Computed values

zircon-type YAsO4 (I41/amd) was studied in PBE0, where its formation energy equals -2.52 eV per atom.

eta-TiNi₃ (No. 194) was studied in MS2, where its formation energy equals -0.45 eV per atom. Experiment gives it a formation enthalpy of -140.3 kJ/mol.

Within PBE, Heusler Ni₂HfGa is found to have a formation energy of -0.55 eV per atom.

Within optB86b-vdW, cubic HoN (No. 225) is found to have a formation energy of -1.96 eV per atom. Experimentally, it has a formation enthalpy of -356 kJ/mol (rock salt).

EuSe2 (I4/mcm) was studied in r2SCAN0, where its formation energy equals -1.63 eV per atom.

monoclinic KPb₂Cl₅ (No. 14) was studied in r2SCAN+rVV10, corrected for spin-orbit coupling (remark: it relaxed far from the starting structure), where its formation energy equals -1.61 eV per atom.

CdI2-type TiCl2 (P-3m1) was studied in rVV10, where its formation energy equals -1.63 eV per atom. As measured, it has a formation enthalpy of -123.2 kcal/mol, or -1.781 eV/atom (CdI2 type, 298 K).

defect chalcopyrite CdIn₂Te₄ was studied in PBEsol, where its formation energy equals -0.32 eV per atom.

cubic CaF₂ (No. 225) was studied in BEEF-vdW, with its ensemble's spread, where its formation energy equals -4.08 eV per atom. In the lab, CaF2 (Fm-3m) shows a formation enthalpy of -1220 kJ/mol (298 K).

cubic Laves phase ScIr₂ was studied in HSE06, corrected for spin-orbit coupling, where its formation energy equals -0.83 eV per atom. When it is measured, the formation enthalpy is -0.6872 eV/atom (powder, direct synthesis calorimetry).

sanbornite (BaSi₂O₅) was studied in r2SCAN+D4, where its formation energy equals -3.21 eV per atom. In the lab, it shows a formation enthalpy of -3.301 eV/atom (298 K).

Within HSE06, monoclinic Rb₄Ge(P₂S₆)₂ (No. 15) is found to have a formation energy of -0.75 eV per atom.

Within PBE, antifluorite Rb₂O is found to have a formation energy of -0.90 eV per atom. Experimentally, Rb2O (Fm-3m) has a formation enthalpy of -78.9 kcal/mol (marked doubtful in source).

Within RPBE, TbScO3 (Pnma) is found to have a formation energy of -3.33 eV per atom.

Within PBE+D3, AlB2-type HfB₂ is found to have a formation energy of -1.08 eV per atom. In the lab, it shows a formation enthalpy of -80 kcal/mol (298 K).

Within AM05, zinc blende AlP is found to have a formation energy of -0.53 eV per atom. As measured, it has a formation enthalpy of -39.3 kcal/mol (298 K).